DFT results

| Crystal | Space group | System | Functional | V/N [Å³/atom] | expt. |
|---|---|---|---|---|---|
| In₃Al₂Sb₅ | No. 160 | - | HSE06 | 32.7 | - |
| montroydite (mercuric oxide) | No. 62 | -1% biaxial strain in the (001) plane | rVV10 | 16.9 | unstrained HgO (Pnma): volume = 16.07 Å³/atom (diffraction) |